Simulation summary

Formula	Symmetry	Case	expt.	Functional	Remark	Result
rock-salt CeO	-	-1.5% biaxial (111) strain at constant perpendicular cell length	-	DFT-PBEsol	-	average Fermi velocity 2.078 10⁵ m/s; E_strain 8.864 meV/atom; avg. in-plane stress (+ = tension) -6.008 GPa
beta-CuPd	-	-	-	DFT-PBE	-	average Fermi velocity 3.727 10⁵ m/s; shear modulus (VRH average) 44.41 GPa; polycrystalline Young's modulus (Hill) 121.4 GPa; C11 171.7 GPa; C12 142.5 GPa; C44 89.53 GPa
YGa2	P6/mmm	-	-	DFT-PBEsol	doubtful	average Fermi velocity 6.424 10⁵ m/s; C33 96.03 GPa
L11 CuPt	R-3m	-	-	MS2	-	average Fermi velocity 7.469 10⁵ m/s
Co2GaSn	P4/mmm	-	-	DFT-PBE	-	average Fermi velocity 4.688 10⁵ m/s; largest local spin magnetic moment μ_spin 0.736 Bohr magnetons
CoAgZn2	P4/mmm	-1% biaxial strain parallel to (001)	-	DFT-PBEsol	-	average Fermi velocity 4.513 10⁵ m/s
Pt2AuAg	P2/m	shear strain of +3.6% between the [010] and [001] directions	-	DFT (LDA)	doubtful	average Fermi velocity 6.447 10⁵ m/s
TaSiCSn	Pmm2	-	-	rev-vdW-DF2	doubtful	average Fermi velocity 3.867 10⁵ m/s
NiZnIn2	P-3m1	-	-	TPSS	doubtful	average Fermi velocity 8.141 10⁵ m/s
NiAs-type ScTe	P63/mmc	+2% biaxial strain in the (0001) plane	-	DFT-PBE	doubtful	average Fermi velocity 3.384 10⁵ m/s
In3Ga	Cmmm	-3% biaxial strain in the (100) plane	-	DFT-r2SCAN	doubtful	average Fermi velocity 11.56 10⁵ m/s; E_strain 8.525 meV/atom
InSe	P63/mmc	-	-	DFT-r2SCAN	doubtful	average Fermi velocity 6.825 10⁵ m/s
HoN	Fm-3m	-	ordered moment = 8.9 μB (rock salt, for Ho)	WC	-	average Fermi velocity 0.877 10⁵ m/s; largest local spin magnetic moment μ_spin 3.977 Bohr magnetons
TaNbC	P3m1	-	-	PW91	doubtful	average Fermi velocity 3.092 10⁵ m/s
MnTe	P63/mmc	at 6 GPa	MnTe (P63/mmc): ordered moment = 4.62 μB (for Mn, at 2 K, by neutron diffraction, on a single crystal)	DFT-PBE	-	average Fermi velocity 2.703 10⁵ m/s; largest local spin magnetic moment μ_spin 3.131 Bohr magnetons
HfMoN2	P-6m2	-	-	DFT-r2SCAN	doubtful	average Fermi velocity 2.743 10⁵ m/s
Ag	-	-	shear modulus = 27 GPa, Young's modulus = 82.7 GPa (293 K, isotropic aggregate), C11 = 124 GPa (fcc, 298 K), C12 = 89.7 GPa (single crystal, 293 K, isothermal), C44 = 46.1 GPa	DFT-r2SCAN	-	average Fermi velocity 14.68 10⁵ m/s; shear modulus (VRH average) 30.04 GPa; polycrystalline Young's modulus (Hill) 82.19 GPa; C11 125.0 GPa; C12 93.19 GPa; C44 45.89 GPa
double hexagonal close-packed La	-	initially P63/mmc	-	DFT-PBEsol	doubtful	average Fermi velocity 2.586 10⁵ m/s
TiIn	Pm-3m	on the lattice of HfIn	-	DFT-PBE	doubtful	average Fermi velocity 2.477 10⁵ m/s
TiS2	P-3m1	+2.4% uniaxial strain along [1-100], other dimensions held	-	AM05	-	average Fermi velocity 3.141 10⁵ m/s
HfVN2	P-6m2	-	-	DFT-PBE	doubtful	average Fermi velocity 3.283 10⁵ m/s
FeCoMnNi	P4mm	-	-	DFT-PBE	doubtful	average Fermi velocity 2.397 10⁵ m/s
NiO	Fm-3m	-	shear modulus = 90.8 GPa (at 298 K, from the elastic constants), C44 = 105 GPa (298 K, ultrasonic), ordered moment = 1.77 μB (rocksalt (cubic), antiferromagnetic, for Ni), transverse speed of sound = 3.68 km/s (293 K), Debye temperature = 579 K (298 K, from elastic constants, sound velocities)	DFT-PBE	not the ground state	average Fermi velocity 2.885 10⁵ m/s; shear modulus (VRH average) 50.90 GPa; C44 58.44 GPa; largest local spin magnetic moment μ_spin 1.450 Bohr magnetons; S-wave velocity of the polycrystalline material 2.770 km/s; θD from elastic constants 440.9 K
PtTiSi	F-43m	-	-	revPBE	-	average Fermi velocity 1.798 10⁵ m/s; largest local spin magnetic moment μ_spin 0.078 Bohr magnetons
Au2AgBi	P-6m2	using the Au2AgSn cell parameters	-	DFT-PBEsol	doubtful	average Fermi velocity 8.821 10⁵ m/s
PdAgCuBi	P3m1	-	-	RPBE	doubtful	average Fermi velocity 7.783 10⁵ m/s
Pd2AgLi	Fm-3m	using the Pd2AgCu cell parameters	-	DFT (LDA)	-	average Fermi velocity 3.241 10⁵ m/s
Au2NiAg	F-43m	under 10 GPa pressure	-	DFT-r2SCAN	-	average Fermi velocity 6.245 10⁵ m/s
ZrVN2	P-6m2	-	-	DFT-PBEsol	doubtful	average Fermi velocity 3.107 10⁵ m/s
ZnCuO2	P4mm	-	-	DFT (LDA)	-	average Fermi velocity 5.212 10⁵ m/s
Te	Pm-3m	-2.4% biaxial strain in the (001) plane	-	DFT (LDA)	-	average Fermi velocity 15.38 10⁵ m/s
AgGaOTe	R3m	-	-	DFT-PBEsol	doubtful	average Fermi velocity 6.650 10⁵ m/s